DFT results

Calculations on S [P21/c] with HSE12s yield a calculated energy gap of 3.5 eV. In the lab, S (native sulfur, Fddd) shows a band gap of 2.6 eV (approximate).
With GGA-PBEsol, we obtain for Al7PAs2Sb4 [R3m] (on the lattice of Ga7PAs2Sb4) a calculated energy gap of 0.3 eV.
Calculations on SrYAuS3 [P21/m] with HSE yield a calculated energy gap of 1.0 eV.
Calculations on Ca3Sc2O6 [I4/mmm] with DD-PBE0 yield a calculated energy gap of 5.1 eV.
Calculations on Al4Ti3C6 [R-3m] with OFR2 yield a calculated energy gap of 0.0 eV.
Calculations on SrMgZnF6 [P312] with DSH yield a calculated energy gap of 11.9 eV.
Calculations on Pb2SnS3 [Pmmn] with evGW0@r2SCAN yield a calculated energy gap of 1.2 eV.
With r2SCAN+rVV10, we obtain for C18H10Br2N2O4 [P21/c] (remark: doubtful: the cell's symmetry or starting geometry may have kept it from a lower structure) a calculated energy gap of 0.0 eV.
Calculations on Ag3POS3 [Cm] with HSE yield a calculated energy gap of 2.0 eV.
Calculations on SrBa2YTe4 [P2/m] with HSE yield a calculated energy gap of 0.0 eV.
With vdW-DF2, we obtain for β-gallium monosulfide [P63/mmc] a calculated energy gap of 1.7 eV. As measured, it has a band gap of 2.55 eV (derivative of transmittance and reflectance spectra).
Calculations on Sc2In2SeS5 [Cm] with B1WC yield a calculated energy gap of 1.9 eV.
With r2SCAN0, we obtain for In6GaAs7 [R3] a calculated energy gap of 1.3 eV.
With GGA-PBEsol, we obtain for Zr2PtSi2 [Immm] a calculated energy gap of 0.0 eV.
With HSE, we obtain for NpTe [Pm-3m] a calculated energy gap of 0.0 eV.
With LDA (VWN), we obtain for 4H-tin(IV) sulfide a calculated energy gap of 1.1 eV. Measurements on SnS2 (P63mc) find a band gap of 2.22 eV (4-layer polytype, optical absorption).
Calculations on BiAgSe2 [P-421m] with HSEsol yield a calculated energy gap of 0.9 eV. Experimentally, BiAgSe2 (P-3m1) has a band gap of 0.6 eV (at an unstated temperature).
Calculations on Ru2P2SeS [P21] with HSE yield a calculated energy gap of 1.2 eV.
Calculations on Sb2Se2Te [R3m] (+0.75% shear, axes [11-20] and [1-100]) with r2SCAN+D3(BJ) yield a calculated energy gap of 0.5 eV.
Calculations on sodium tetrathiotantalate [I-42m] with HSE yield a calculated energy gap of 3.8 eV.
With rVV10, we obtain for Au2GeSe3 [Cmc21] a calculated energy gap of 0.7 eV.
Calculations on magnesium scandium sulfide [R-3m] (+5.4% shear, axes [11-20] and [1-100]) with rev-vdW-DF2 yield a calculated energy gap of 1.6 eV. Measurements on unstrained MgSc2S4 (Fd-3m) find a band gap of 3.0 eV (powder, 300 K, optical).
Calculations on Mn2GeIn [P4/mmm] with PBEsol+SOC yield a calculated energy gap of 0.0 eV.
Calculations on NaZn4As3 [R-3m] (uniaxial strain ε = +1.6% along [11-20]) with HSE yield a calculated energy gap of 0.6 eV.
Calculations on tellurium [P41] with QSGW yield a calculated energy gap of 0.6 eV. Experimentally, Te (trigonal, P3121) has a band gap of 0.32 eV (quoted from earlier literature).
With r2SCAN+D3(BJ), we obtain for C6H18N8O6Se2 [P-1] a calculated energy gap of 2.9 eV.
With HSE, we obtain for AgCuCdSiTe4 [I-4] (biaxial ε∥ = +0.8%, (001) plane) a calculated energy gap of 1.1 eV.
With B1WC, we obtain for MgHg3SeTe3 [R3m] a calculated energy gap of 0.5 eV.
With optB88-vdW, we obtain for GaAlS3 [Cmc21] a calculated energy gap of 2.6 eV.
With GGA-PBEsol, we obtain for Cd2Zn3Ga3 [R32] a calculated energy gap of 0.0 eV.
With evGW@r2SCAN, we obtain for Ba3W2O9 [R-3m] a calculated energy gap of 5.0 eV.
Calculations on Ag2HgGeS2Te2 [C2] with HSE yield a calculated energy gap of 1.1 eV.